{"compound": "BiInSe2", "space_group": "R3m, No. 160", "system": "at 300 K", "method": "r2SCAN+rVV10", "median speed (heat carriers along the worst direction) [km/s]": 0.83, "median lifetime (heat carriers along the worst direction) [ps]": 15}
{"compound": "BaYS2F", "space_group": "P4/mmm, No. 123", "system": "conduction electrons", "method": "r2SCAN+SOC", "Seebeck coefficient at 600 K (doping 1e+18 per cm³) [μV/K]": -498, "Seebeck coefficient at 600 K (doping 1e+19 per cm³) [μV/K]": -302, "Seebeck coefficient at 600 K (doping 1e+20 per cm³) [μV/K]": -129}
{"compound": "MgZnSe2", "space_group": "Pna21", "system": "holes", "method": "HSE06+SOC", "Seebeck coefficient at 300 K (doping 1e+18 per cm³) [μV/K]": 546, "Seebeck coefficient at 300 K (doping 1e+19 per cm³) [μV/K]": 349, "Seebeck coefficient at 300 K (doping 1e+20 per cm³) [μV/K]": 165, "Seebeck coefficient at 300 K (doping 1e+21 per cm³) [μV/K]": 47}
{"compound": "Ca2Ni3O8", "space_group": "C2/m, No. 12", "method": "r2SCAN+U", "rms displacement at 298 K (Ca, a) [Å]": 0.072, "rms displacement at 298 K (Ca, b) [Å]": 0.075, "rms displacement at 298 K (Ca, c) [Å]": 0.076, "rms displacement at 298 K (Ni, a) [Å]": 0.062, "rms displacement at 298 K (Ni, b) [Å]": 0.057, "rms displacement at 298 K (Ni, c) [Å]": 0.055}
{"compound": "Ca3Ir4Ge4", "space_group": "I-43m, No. 217", "method": "DFT-r2SCAN", "highest mode slope [cm-1/GPa]": 5.6, "highest mode Gruneisen parameter": 2.40, "least Gruneisen parameter of modes from 50 cm-1": 0.3, "bulk modulus [GPa]": 132}
{"compound": "SrRu2O6", "space_group": "P-31m, No. 162", "method": "DFT-r2SCAN", "remark": "without LO-TO splitting", "top optical phonon [cm⁻¹]": 650, "experiment": "highest zone-centre phonon 632.5 cm⁻¹ (layered hexagonal, Ru honeycomb, powder, 300 K, polarized Raman)"}
{"compound": "SrGe2B2O8", "space_group": "Pnma, No. 62", "method": "DFT-r2SCAN", "mean on site force constant (Sr) [N/m]": 108, "mean on site force constant (Ge) [N/m]": 625, "mean on site force constant (B) [N/m]": 464, "mean on site force constant (O) [N/m]": 341}
{"compound": "beta-Ca3Al2N4", "method": "DFT-r2SCAN", "rms displacement along one axis at 0 K (Ca) [Å]": 0.048, "rms displacement along one axis at 0 K (Al) [Å]": 0.043, "rms displacement along one axis at 0 K (N) [Å]": 0.055}
{"compound": "BaLa2Ta2N6", "space_group": "I4/mmm", "system": "at 600 K", "method": "DFT-r2SCAN", "lattice thermal conductivity within one 100 nm grain (a) [W/(m K)]": 3.2, "lattice thermal conductivity within one 100 nm grain (b) [W/(m K)]": 3.2, "lattice thermal conductivity within one 100 nm grain (c) [W/(m K)]": 1.1}
{"compound": "SrZnF4", "space_group": "Cmc21, No. 36", "method": "DFT-r2SCAN", "remark": "signs depend on the cell's orientation", "second-harmonic coefficient (d32) [pm/V]": -0.10, "second-harmonic coefficient (d33) [pm/V]": 0.09, "second-harmonic coefficient (d31) [pm/V]": 0.01}
{"compound": "Na2S2O7", "space_group": "P-1", "system": "holes", "method": "r2SCAN+SOC", "remark": "The holes are so heavy that they may hop rather than move in bands, which the calculation assumes", "Seebeck coefficient at 300 K (doping 1e+18 per cm³) [μV/K]": 722, "Seebeck coefficient at 300 K (doping 1e+19 per cm³) [μV/K]": 524, "Seebeck coefficient at 300 K (doping 1e+20 per cm³) [μV/K]": 326, "Seebeck coefficient at 300 K (doping 1e+21 per cm³) [μV/K]": 132}
{"compound": "Zn3BeS4", "space_group": "P-43m", "system": "at 300 K", "method": "DFT-r2SCAN", "median free path (heat carriers) [nm]": 160, "median speed (heat carriers) [km/s]": 3.1, "median lifetime (heat carriers) [ps]": 47}